Calculated properties

As measured, unstrained Cr3Si (Pm-3n) has a volume of 11.81 Å³/atom (diffraction). PBEsol gives A15 Cr3Si (+1% equibiaxial strain in (001)) an atomic volume of 11.3 Å³ per atom. SevenNet-0 (machine-learned potential) predicts that Nb7Rh6 (R-3m) has an atomic volume of 16.5 Å³ per atom. HSE06 predicts that cubic SnSTe (F-43m, cubic) has an atomic volume of 29.1 Å³ per atom. LDA gives tetragonal CSe2 (P4_2/mnm, tetragonal) (initial space group P42/mnm) (remark: doubtful: it relaxed to a cell whose proportions differ from the given one's by over 8%) an atomic volume of 26.2 Å³ per atom. MACE-MPA-0+D3(BJ) (machine-learned potential) predicts that Sn2S3Se (Cm) has an atomic volume of 23.0 Å³ per atom. r2SCAN gives orthorhombic AlZnAg2Te4 (Fmm2, orthorhombic) an atomic volume of 30.2 Å³ per atom. In experiments on C2N2S2Se (Pnma) at ambient pressure, the volume is 20.39 Å³/atom (diffraction). PET-OMat-S+D3(BJ) (machine-learned potential) predicts that orthorhombic C2N2S2Se (Pnma, orthorhombic) (under 1.5 GPa pressure) has an atomic volume of 17.4 Å³ per atom. MACE-MPA-0 (machine-learned potential) gives SrAg2Te2 (C2/c) an atomic volume of 31.7 Å³ per atom. r2SCAN gives orthorhombic Ni3RuTiSi3 (Amm2, orthorhombic) an atomic volume of 11.9 Å³ per atom. PBEsol predicts that orthorhombic PdNiSi2 (Pmc2_1, orthorhombic) has an atomic volume of 13.2 Å³ per atom. r2SCAN predicts that WAs4 (C2/c) has an atomic volume of 19.8 Å³ per atom. AM05 gives tetragonal ordered Si0.5Sn0.5 (P-4m2, tetragonal) an atomic volume of 27.0 Å³ per atom. In experiments on Ga2La (P6/mmm), the volume is 23.79 Å³/atom (diffraction). HSE06 predicts that hexagonal Ga2La (P6/mmm, hexagonal) has an atomic volume of 24.0 Å³ per atom. WC gives rhombohedral SnHgNa2Cl6 (R3, rhombohedral) an atomic volume of 26.0 Å³ per atom. In the lab, ZrOS (P213) shows a volume of 15.40 Å³/atom (diffraction). r2SCAN predicts that tetragonal ZrOS (P4/nmm) has an atomic volume of 13.8 Å³ per atom. Experimentally, unstrained Ni4Mo (I4/m) has a volume of 11.66 Å³/atom (diffraction). r2SCAN predicts that D1a Ni4Mo (-2% equibiaxial strain in (110)) has an atomic volume of 11.1 Å³ per atom. In experiments on NaAuF4 (I4/mcm), the volume is 13.90 Å³/atom (diffraction). PBEsol predicts that NaAuF4 (P4/mmm) has an atomic volume of 19.2 Å³ per atom. Experimentally, Sn (I41/amd) has a volume of 27.06 Å³/atom (298 K, diffraction). PET-MAD-S 1.6 (machine-learned potential) predicts that orthorhombic Sn (Cmcm, orthorhombic) has an atomic volume of 38.4 Å³ per atom. PET-OMat-S (machine-learned potential) gives tetragonal Al3Ni2Co3Ti2 (P4mm, tetragonal) (under 4 GPa pressure) an atomic volume of 12.1 Å³ per atom. rigid-ion Morse (force field) gives MnZrO3 (R3c) (+1.5% biaxial strain in the (0001) plane) an atomic volume of 12.5 Å³ per atom. PBEsol predicts that monoclinic PbGeSi4N8 (Pm, monoclinic) has an atomic volume of 11.7 Å³ per atom. PBEsol gives wolframite-type TaScO4 (P2/c, monoclinic) an atomic volume of 11.6 Å³ per atom. When C7H3ClN2O2 (P-1) is measured, the volume is 12.91 Å³/atom (294 K, diffraction). r2SCAN+D3(BJ) gives triclinic C7H3ClN2O2 (P-1, triclinic) an atomic volume of 12.2 Å³ per atom. PBEsol gives orthorhombic Ni3Ir5 (Cmmm, orthorhombic) an atomic volume of 12.8 Å³ per atom. Measurements on unstrained C6H8N2O2 (P21/c) find a volume of 9.13 Å³/atom (100 K, diffraction). HSE06+D3 gives monoclinic C6H8N2O2 (P2_1/c, monoclinic) (-1% equibiaxial strain in (010)) an atomic volume of 8.5 Å³ per atom. SevenNet-0 (machine-learned potential) gives tetragonal Al4NiCo5Ti2 (I4/mmm, tetragonal) (uniaxial strain ε = +1% along [001]) an atomic volume of 12.3 Å³ per atom. MACE-MPA-0+D3(BJ) (machine-learned potential) gives monoclinic ordered Cs0.5Rb0.5IO3 (Pm, monoclinic) an atomic volume of 19.9 Å³ per atom. HSE06 predicts that orthorhombic Zn6SSe2Te3 (Pmm2, orthorhombic) has an atomic volume of 25.4 Å³ per atom. PBEsol predicts that BeGa2SiN4 (I-42m) has an atomic volume of 9.8 Å³ per atom. r2SCAN gives tetragonal BePb4S4Te (I4/m, tetragonal) an atomic volume of 25.4 Å³ per atom. PET-OMat-S (machine-learned potential) predicts that trigonal CdCoFe (P3m1, trigonal) has an atomic volume of 14.2 Å³ per atom. MACE-MPA-0 (machine-learned potential) gives orthorhombic SnPtCd2 (Cmc2_1, orthorhombic) an atomic volume of 21.4 Å³ per atom.